First-principles data

MACE-MPA-0 (machine-learned potential) run on Nb5Ni (Cmmm), -1% biaxial strain in the (001) plane (remark: without LO-TO splitting) finished: highest-frequency Γ mode without LO–TO splitting = 211 1/cm
r2SCAN meta-GGA run on monoclinic Na2Ga2O2SSe (Pm, monoclinic), under biaxial strain of -2% in the (001) plane (remark: without LO-TO splitting) finished: highest-frequency Γ mode without LO–TO splitting = 723 1/cm
DFT (PBEsol) run on CdO (I4/m) (remark: without LO-TO splitting) finished: highest-frequency Γ mode without LO–TO splitting = 540 1/cm; vs measured: CdO (rocksalt, Fm-3m): highest zone-centre phonon = 262 cm⁻¹ (infrared measurements)
r2SCAN meta-GGA run on hexagonal cadmium(II) sulfide, [11-20] axis strained uniaxially by +1% (remark: without LO-TO splitting) finished: highest-frequency Γ mode without LO–TO splitting = 296 1/cm; vs measured: CdS (F-43m): highest zone-centre phonon = 246 cm⁻¹ (film, 4.1 nm, 100 K, in situ resonant Raman)
DFT (PBEsol) run on cubic Mo3Ag (Pm-3n, cubic) (remark: without LO-TO splitting) finished: highest-frequency Γ mode without LO–TO splitting = 232 1/cm
DFT (PBEsol) run on LuSb2O4Cl (P4/mmm), +2.4% biaxial strain in the (100) plane, other dimensions held (remark: without LO-TO splitting) finished: highest-frequency Γ mode without LO–TO splitting = 540 1/cm
r2SCAN+rVV10 run on trigonal Zr3S4Te2 (P-3m1, trigonal) (remark: without LO-TO splitting) finished: highest-frequency Γ mode without LO–TO splitting = 322 1/cm
HSE06 hybrid DFT run on trigonal Rb2LiAlF6 (P-3m1, trigonal), under biaxial strain of -1% in the (11-20) plane (remark: without LO-TO splitting) finished: highest-frequency Γ mode without LO–TO splitting = 702 1/cm
rev-vdW-DF2 run on cubic HgNi (Pm-3m, cubic), under biaxial strain of -2.25% in the (001) plane (remark: without LO-TO splitting) finished: highest-frequency Γ mode without LO–TO splitting = 184 1/cm
Stillinger-Weber (force field) run on orthorhombic Zn4SSe2Te (Pmm2, orthorhombic), shear strain of +3.6% between the [100] and [010] directions (remark: without LO-TO splitting) finished: highest-frequency Γ mode without LO–TO splitting = 428 1/cm
PET-OMat-S (machine-learned potential) run on monoclinic Pd5Sn (C2/m, monoclinic), under biaxial strain of +3% in the (010) plane (remark: without LO-TO splitting) finished: highest-frequency Γ mode without LO–TO splitting = 188 1/cm
r2SCAN meta-GGA run on tetragonal BeCdO2 (I-42d, tetragonal), P = 4.5 GPa (remark: without LO-TO splitting) finished: highest-frequency Γ mode without LO–TO splitting = 717 1/cm
DFT-LDA run on tetragonal In2GaSb3 (I-4m2, tetragonal) (remark: without LO-TO splitting) finished: highest-frequency Γ mode without LO–TO splitting = 207 1/cm
PET-MAD-S 1.6 (machine-learned potential) run on tetragonal In2PtAg (P4/mmm, tetragonal) (remark: doubtful: it relaxed to a cell whose proportions differ from the given one's by over 8%; without LO-TO splitting) finished: highest-frequency Γ mode without LO–TO splitting = 172 1/cm
HSE06 hybrid DFT run on cubic strontium hexafluorozirconate (SrZrF6) (Fm-3m, cubic) (remark: without LO-TO splitting) finished: highest-frequency Γ mode without LO–TO splitting = 618 1/cm
DFT (PBEsol) run on hexagonal La2Pd2GeAs (P-6m2, hexagonal), P = 4 GPa (remark: without LO-TO splitting) finished: highest-frequency Γ mode without LO–TO splitting = 228 1/cm